elemental gallium-III (I4/mmm) | PET-MAD-S 1.6 (machine-learned potential) | volume: 18 Å³ per atom [observed: Ga (Cmcm): volume = 18.68 Å³/atom (257 K, diffraction)]